Q: What does PET-OMAD-S (machine-learned potential) give for barium monoxide (#194) (under 2 GPa pressure)?
A: The average lattice thermal conductivity at room temperature is 5.836 W/m-K, the 300 K lattice thermal conductivity (LTC) transverse to the c axis is 5.373 W/m-K, the lattice thermal conductivity κL along c at room temperature is 6.763 W/m-K and the isotropic average of the lattice thermal conductivity tensor at room temperature in the absence of isotopic disorder is 5.851 W/m-K.
In the lab, BaO (Fm-3m) at ambient pressure shows a thermal conductivity of 2.3 W/(m K) (300 K) and a thermal conductivity of 3 W/(m K) (300 K, experimental value quoted from Landolt-Börnstein).

Task: estimate the PET-OMat-S (machine-learned potential) result for ordered Sn0.125Si0.875 (#25) (under 1.5 GPa pressure).
Answer: average lattice thermal conductivity at room temperature 37.95 W/m-K and isotropic average of the lattice thermal conductivity tensor at room temperature in the absence of isotopic disorder 40.68 W/m-K

Task: estimate the DFT-r2SCAN result for spinel magnesium indium oxide (#227).
Answer: average lattice thermal conductivity at room temperature 25.07 W/m-K and isotropic average of the lattice thermal conductivity tensor at room temperature in the absence of isotopic disorder 25.17 W/m-K

Q: What does PET-MAD-S 1.6 (machine-learned potential) give for cuprite (dicopper oxide) (+1.5% isotropic strain within the (111) plane)?
A: The average lattice thermal conductivity at room temperature is 4.326 W/m-K, the 300 K lattice thermal conductivity (LTC) transverse to the c axis is 4.679 W/m-K, the lattice thermal conductivity κL along c at room temperature is 3.619 W/m-K and the isotropic average of the lattice thermal conductivity tensor at room temperature in the absence of isotopic disorder is 4.389 W/m-K.
In the lab, unstrained Cu2O (cuprite, Pn-3m) shows a thermal conductivity of 5.58 W/(m K) (299 K).

Q: What does PET-MAD-S 1.6+D3(BJ) (machine-learned potential) give for ordered Mg0.75Zn0.25O (#166) (-0.8% axial strain in the [1-100] direction)?
A: The average lattice thermal conductivity at room temperature is 14.02 W/m-K, the 300 K lattice thermal conductivity (LTC) transverse to the c axis is 17.44 W/m-K, the lattice thermal conductivity κL along c at room temperature is 7.181 W/m-K and the isotropic average of the lattice thermal conductivity tensor at room temperature in the absence of isotopic disorder is 14.77 W/m-K.

Q: What does PET-OMAD-S (machine-learned potential) give for AlB2N3 (#44) (-1% axial strain in the [010] direction)?
A: The average lattice thermal conductivity at room temperature is 138.4 W/m-K and the isotropic average of the lattice thermal conductivity tensor at room temperature in the absence of isotopic disorder is 146.5 W/m-K.

Task: estimate the PET-OMat-S+D3(BJ) (machine-learned potential) result for Zn2CdSe3 (#156).
Answer: average lattice thermal conductivity at room temperature 4.306 W/m-K, 300 K lattice thermal conductivity (LTC) transverse to the c axis 4.585 W/m-K, lattice thermal conductivity κL along c at room temperature 3.748 W/m-K and isotropic average of the lattice thermal conductivity tensor at room temperature in the absence of isotopic disorder 4.405 W/m-K

Q: What does DFT-PBEsol give for Ca2SbF (#59) (remark: doubtful)?
A: The average lattice thermal conductivity at room temperature is 2.437 W/m-K and the isotropic average of the lattice thermal conductivity tensor at room temperature in the absence of isotopic disorder is 2.448 W/m-K.

Task: estimate the DFT-r2SCAN result for Cd3Mg2STe4 (R3m) (remark: doubtful).
Answer: average lattice thermal conductivity at room temperature 3.484 W/m-K, 300 K lattice thermal conductivity (LTC) transverse to the c axis 3.919 W/m-K, lattice thermal conductivity κL along c at room temperature 2.615 W/m-K and isotropic average of the lattice thermal conductivity tensor at room temperature in the absence of isotopic disorder 3.543 W/m-K

Task: estimate the rev-vdW-DF2 result for 4H-tin(IV) sulfide.
Answer: average lattice thermal conductivity at room temperature 8.971 W/m-K, 300 K lattice thermal conductivity (LTC) transverse to the c axis 12.53 W/m-K, lattice thermal conductivity κL along c at room temperature 1.860 W/m-K and isotropic average of the lattice thermal conductivity tensor at room temperature in the absence of isotopic disorder 9.148 W/m-K
Measurements on SnS2 (P-3m1) find a thermal conductivity of 3.45 W/(m K) (nanostructure, 16 nm, in the basal plane, 295 K, microfabricated thermoelectric measurement platform).

Task: estimate the DFT-r2SCAN result for Na2CN2 (C2/m).
Answer: average lattice thermal conductivity at room temperature 5.921 W/m-K and isotropic average of the lattice thermal conductivity tensor at room temperature in the absence of isotopic disorder 5.922 W/m-K

Q: What does PET-OMAD-S (machine-learned potential) give for ordered CdTe0.75S0.25 (#215)?
A: The average lattice thermal conductivity at room temperature is 3.266 W/m-K and the isotropic average of the lattice thermal conductivity tensor at room temperature in the absence of isotopic disorder is 3.299 W/m-K.

Q: What does PET-OMat-S (machine-learned potential) give for Al2Se2Te (#109) (under 4 GPa pressure)?
A: The average lattice thermal conductivity at room temperature is 2.640 W/m-K, the 300 K lattice thermal conductivity (LTC) transverse to the c axis is 2.691 W/m-K, the lattice thermal conductivity κL along c at room temperature is 2.538 W/m-K and the isotropic average of the lattice thermal conductivity tensor at room temperature in the absence of isotopic disorder is 2.689 W/m-K.

Task: estimate the PET-MAD-S 1.6 (machine-learned potential) result for B1 gallium(III) nitride (+2% axial strain in the [001] direction).
Answer: average lattice thermal conductivity at room temperature 9.361 W/m-K, 300 K lattice thermal conductivity (LTC) transverse to the c axis 9.501 W/m-K, lattice thermal conductivity κL along c at room temperature 9.080 W/m-K and isotropic average of the lattice thermal conductivity tensor at room temperature in the absence of isotopic disorder 9.403 W/m-K
In the lab, GaN (P63mc) shows a thermal conductivity of 2 W/(cm K) (single crystal, 1e+18 carriers per cm³, in the basal plane, 298 K, n-type, laser flash). In the lab, unstrained GaN (wurtzite, P63mc) shows a thermal conductivity of 2.3 W/(cm K) and a thermal conductivity of 225 W/(m K) (along c, low defect density, natural isotopes).

Q: What does PET-MAD-S 1.6 (machine-learned potential) give for fluorite cadmium(II) fluoride (#225) (-2.25% axial strain in the [111] direction)?
A: The average lattice thermal conductivity at room temperature is 4.755 W/m-K, the 300 K lattice thermal conductivity (LTC) transverse to the c axis is 4.416 W/m-K, the lattice thermal conductivity κL along c at room temperature is 5.433 W/m-K and the isotropic average of the lattice thermal conductivity tensor at room temperature in the absence of isotopic disorder is 4.772 W/m-K.
As measured, unstrained CdF2 (Fm-3m) has a thermal conductivity of 4.4 W/(m K) (300 K, steady-state longitudinal heat flow) and a thermal conductivity of 4.3 W/(m K) (300 K).

Task: estimate the DFT-PBEsol result for Hg4SSe3 (P-4m2) (remark: doubtful: two programs disagree under PBEsol; metallic, and in good metals electrons carry most of the heat; the lattice part leaves out scattering by electrons, so may be too high).
Answer: average lattice thermal conductivity at room temperature 0.964 W/m-K, 300 K lattice thermal conductivity (LTC) transverse to the c axis 1.002 W/m-K, lattice thermal conductivity κL along c at room temperature 0.888 W/m-K and isotropic average of the lattice thermal conductivity tensor at room temperature in the absence of isotopic disorder 0.966 W/m-K